At the DFT (PBE) level, delta′-NbN shows a volume of 11 Å³/atom. As measured, it has a volume of 10.55 Å³/atom (diffraction).
At the DFT (PBEsol) level, hexagonal close-packed Ti shows a density of states within about 0.2 eV of the Fermi level of 1.057 states/eV per atom, a mean Fermi velocity of 2.562 10⁵ m/s, a shear modulus (Hill average) of 44.94 GPa, a Young's modulus (Hill average) of 119.7 GPa, an elastic constant C11 of 179.1 GPa and an elastic constant C12 of 92.34 GPa. When Ti (P63/mmc) is measured, the shear modulus is 43.8 GPa (293 K, isotropic aggregate), the Young's modulus is 107 GPa (α (hcp), 298 K), the C11 is 162.4 GPa (α, hexagonal close-packed, single crystal, 298 K, adiabatic) and the C12 is 92 GPa (hcp).